Formula & Space group & Case & Theory & Remark & Result & experimental value \\
\hline
Y3Au2Zn & P4/mmm & (110) surface, 12.6 Å film & DFT (r2SCAN) & - & near-Fermi-level density of states (DOS, window half-width ≈ 0.2 eV) 0.708 states/eV per atom & - \\
La3Sb(3 1 1) surface & Pm-3m & 8.9 Å film & HISS & doubtful: it includes the strain energy of another functional's geometry & surface energy γ 0.80 J/m2 & - \\
Ca2MnBr6 & - & neutral antisite manganese on the calcium sublattice (Mn(Ca)) in a sheet, 27-atom cell & r2SCAN+rVV10 & - & ionization potential (IP) 6.87 eV & - \\
Sc5AlN6 & Cmmm & (010) surface, 19.8 Å film & DFT (r2SCAN) & - & surface energy γ 1.21 J/m2 & - \\
InGa3N4 & Pmm2 & neutral Ga vacancy (site 1 of 2), 32-atom cell & DFT (r2SCAN) & - & calculated widest DOS gap near the Fermi level E_F 0.358 eV; calculated E_LUMO − E_HOMO 0.295 eV & InGa3N4 (alloy, P63mc): band gap 2.55 eV (film, 105 nm, 295 K, optical transmission) \\
Au5Ga2Ge2 & C2/m & - & BEEF-vdW & - & near-Fermi-level density of states (DOS, window half-width ≈ 0.2 eV) 0.380 states/eV per atom & - \\
Bi4Sb2Se4Te5 & Cm & 2D sheet, 1 layer & HSEsol & doubtful & electron affinity 4.58 eV & - \\
Ca2Pt3CuGa4 & P-4m2 & neutral Ga vacancy (site 1 of 3), 30-atom cell, from the pure elements & DFT (r2SCAN) & - & defect formation enthalpy ΔH_f 1.69 eV & - \\
Ti4FeNi(1 0 0) surface & Cmmm & 8.4 Å film & DFT (r2SCAN) & - & WF 3.98 eV & - \\
CsHS(1 0 1) surface & I4/m & 18.0 Å film & DFT (r2SCAN) & - & electron affinity 0.75 eV & - \\
ordered Si0.5Sn0.5 & Pmm2 & carbon replacing tin (C(Sn)) (site 4 of 6), 16.7% C & DFT (r2SCAN) & - & calculated E_LUMO − E_HOMO 0.000 eV & - \\
La5In3 & C2/c & neutral antisite lanthanum on the indium sublattice (La(In)) (next to 2 In and 8 La), 32-atom cell & r2SCAN+SOC & - & near-Fermi-level density of states (DOS, window half-width ≈ 0.4 eV) 1.030 states/eV per atom & - \\
Nb5Mo3 & P4/mmm & - & SevenNet-0 (machine-learned potential) & without LO-TO splitting & top zone-centre optical mode 204 cm-1 & - \\
Hf4NbC2N3 & I4mm & - & hybrid DFT (HSE06) & - & near-Fermi-level density of states (DOS, window half-width ≈ 0.2 eV) 0.273 states/eV per atom & - \\
Y2Se3(10-11) surface & R-3c & 8.8 Å film & hybrid DFT (HSE06) & - & mean NN distance 2.807 Å; slab thickness d between the centres of the outermost atoms 6.210 Å; closest atom–atom distance 2.757 Å & - \\
La2Ni4AuSb3 & P-4m2 & Ag substituting for Au, 1 in 4 & r2SCAN+rVV10 & - & energy of substitution 0.46 eV & - \\
Zr2ZnN(11-20) surface & R-3m & 4.9 Å film & DFT (r2SCAN) & - & near-Fermi-level density of states (DOS, window half-width ≈ 0.2 eV) 0.557 states/eV per atom & - \\
Al2PAs & R-3m & - & GFN1-xTB (tight binding) & - & G_Hill 37.55 GPa; aggregate Young's modulus Y (VRH) 98.60 GPa; C11 134.6 GPa; C12 59.19 GPa; C13 70.08 GPa; C33 122.8 GPa & - \\
BaIrSbO6 & P312 & neutral O vacancy, 27-atom cell & DFT (r2SCAN) & - & mean outward NN displacement Δr around the defect 0.015 Å; largest atomic shift in the host crystal 0.343 Å & - \\
Hf3MoRu2 & - & (110) film, about 11 Å thick, with Fe for the outermost Ru & DFT (r2SCAN) & doubtful & WF 4.45 eV & - \\
Ta4Mo3 & C2/m & - & EAM (force field) & without LO-TO splitting & top zone-centre optical mode 222 cm-1 & - \\
MgHfN2(10-10) surface & R-3m & 3.7 Å film & DFT-PBEsol & - & ionization potential (IP) 3.82 eV & - \\
Mg3MnN3 & Cmcm & phosphorus replacing nitrogen (P(N)) (6-fold site), 1 in 12 & DD-PBE0 & - & calculated widest DOS gap near the Fermi level E_F 0.993 eV; calculated E_LUMO − E_HOMO 0.993 eV; total magnetic moment per cell 0.000 Bohr magnetons; largest atomic spin magnetic moment 1.720 Bohr magnetons & - \\
Co3Al3Si & R-3m & bismuth replacing silicon (Bi(Si)), 1 in 4 & MACE-MPA-0 (machine-learned potential) & - & energy of substitution 2.48 eV & - \\